DFT results

Calculations on NaLiNb2O6 (sodium lithium niobium oxide) (space group R3) with PET-OMAD-S (machine-learned potential) yield a volume of 11.4 Å³/atom.
With HSE06+D3(BJ)-ATM, we obtain for the CdHgSTe (11-20) surface (space group R3m) (8.9 Å film) a calculated band gap of 1.71 eV.
With PBEsol, we obtain for the cobalt monoboride (001) surface (space group Pnma) (7.8 Å film) a density of states within about 0.2 eV of the Fermi level of 0.724 states/eV per atom.
With PBE+D3(BJ), we obtain for the InBP2 (11-20) surface (space group P3m1) (5.5 Å film) a density of states within about 0.2 eV of the Fermi level of 0.317 states/eV per atom.
With r2SCAN, we obtain for P2-sodium cobalt oxide a calculated widest gap near the Fermi level of 1.609 eV and a calculated gap between filled and empty levels of 1.609 eV.
Calculations on titanium (space group Fm-3m) with PBE yield a lattice constant a of 4.103 Å, a density of 4.602 g/cm³, a mean distance to the nearest neighbour of 2.901 Å and a mean distance from Ti to its 12 nearest neighbours of 2.901 Å. In the lab, Ti (fcc, Fm-3m) shows a = 4.116 Å (film, nanostructure, nanocrystalline, ECR plasma sputtered on NaCl, X-ray and electron diffraction). In the lab, Ti (phase not stated) shows a density of 4510 kg/m³ (100 K).
Calculations on Mg(In) in zinc-blende indium(III) arsenide (space group F-43m) (25% Mg) with PBE (remark: doubtful) yield a net spin moment of the cell of 0.341 μB and a largest spin moment on one atom of 0.032 μB.
With PBE, we obtain for Hf5GeN8 (space group R-3m) a hole mass (harmonic mean over directions) of 0.631 m_e and an energy of mixing from Ge3N4 and Hf3N4 in the Fd-3m structure of 102.2 meV/atom.
Calculations on the (10-10) surface of InGaS3 (space group R32) (5.6 Å film) with PBE+D4 yield an electron affinity of 4.47 eV.
With WC, we obtain for the (110) surface of Ru2GeSi (space group P4/mmm) (8.3 Å film) (remark: doubtful: it includes the strain energy of another functional's geometry) a surface energy of 1.67 J/m2.
Calculations on ordered Mg0.75Zn0.25O (space group Pm-3m) with SevenNet-0 (machine-learned potential) yield a volume of 9.8 Å³/atom.
With r²SCAN+rVV10, we obtain for the (110) surface of ScInN2 (space group P4/mmm) (4.5 Å film) a surface energy of 1.29 J/m2.
Calculations on a sheet of MgZnCl4 (space group P2/m) (1 layer) with PBE+D3(BJ) yield a calculated band gap of 4.58 eV.
With LDA (VWN), we obtain for the Heusler MnAu2Al (110) surface (6.8 Å film) a density of states within about 0.2 eV of the Fermi level of 0.508 states/eV per atom, a spin polarisation near the Fermi level of -22.21 % and a largest spin moment on one atom of 4.019 μB.
With AM05, we obtain for V(Ge)^{×} (site 2 of 5) in ordered Si0.5Ge0.5 (space group Cm) (30-atom cell, Si-rich) (remark: doubtful: it includes the strain energy of another functional's geometry) a formation energy of 2.25 eV.
Calculations on palladium ditelluride (space group C2/m) with LAK yield a density of states within about 0.4 eV of the Fermi level of 0.440 states/eV per atom.
With PBEsol, we obtain for the hafnium mononitride (10-10) surface (space group P6_3/mmc) (10.8 Å film) a calculated band gap of 0.00 eV. Experiment gives bulk HfN (Fm-3m) a band gap of 0 eV (a metal, no gap).
Calculations on the CSi2 (110) surface (space group Imma) (5.1 Å film) with PBE (remark: doubtful: it includes the strain energy of another functional's geometry) yield a surface energy of 1.00 J/m2.
Calculations on K3GaP2 (space group C2/c) with PBE yield a shortest distance between two atoms of 2.174 Å.
Calculations on V(Al)^{×} in LaYAl2O6 (lanthanum yttrium aluminum oxide) (space group R32) (40-atom cell) with PBE yield a mean outward shift of the defect site's first shell of neighbours of 0.145 Å and a largest shift of a host atom of 0.621 Å.
With HSE06@PBE, we obtain for MgInPO5 (space group P21/c) a calculated band gap of 4.65 eV.
With PBE+D3(BJ), we obtain for a (010)-oriented surface of mohite (dicopper tin trisulfide) (5.8 Å film) (remark: doubtful: it includes the strain energy of another functional's geometry) a surface energy of 0.65 J/m2.
Calculations on silicon dioxide (space group Pna2_1) with BKS (force field) (remark: doubtful: it relaxed to a cell whose proportions differ from the given one's by over 8%) yield a volume of 14.9 Å³/atom. Measurements on SiO2 (P3121) find a volume of 12.56 Å³/atom (diffraction).
Calculations on the (11-20) surface of HfZr (space group P-6m2) (6.3 Å film) with PW91 yield a work function of 3.14 eV.
With LDA, we obtain for a (0001)-oriented surface of Pt2Bi3Sb (platinum bismuth antimonide) (space group R-3) (7.9 Å film) (remark: doubtful: it includes the strain energy of another functional's geometry) a surface energy of 0.84 J/m2.
With LDA, we obtain for the (001) surface of cubic CsO4Cl (space group F-43m) (12.1 Å film) (remark: doubtful: it includes the strain energy of another functional's geometry) a surface energy of 0.11 J/m2.
Calculations on a neutral W-on-Mo antisite in WMo2TaN4 (space group P-6m2) (32-atom cell) with optB88-vdW yield a density of states within about 0.4 eV of the Fermi level of 0.328 states/eV per atom.
With PBEsol, we obtain for Al2NP (space group P3m1) (remark: doubtful: it includes the strain energy of another functional's geometry) a formation energy of -0.71 eV/atom.
With revTPSS, we obtain for ordered InBr0.75Cl0.25 (space group Cm) (remark: doubtful: it includes the strain energy of another functional's geometry) an energy of mixing from InBr and InCl in the Cmcm structure of 4.088 meV/atom.
Calculations on the (100) surface of WMoN (space group I-4m2) (8.5 Å film) with LDA yield a work function of 4.38 eV.
With PBEsol, we obtain for As(Si) (site 1 of 5) in ordered Ge0.375Si0.625 (space group Pm) (20% As) a lattice constant a of 6.861 Å, a lattice constant b of 3.910 Å, a lattice constant c of 6.808 Å, a mean distance from the doped site to its 4 nearest neighbours of 2.476 Å and a change in volume per atom of 2.098 %.
Calculations on the Pb3Se2Te (100) surface (space group Immm) (4.5 Å film) with LAK (remark: doubtful: it includes the strain energy of another functional's geometry) yield a surface energy of 0.19 J/m2.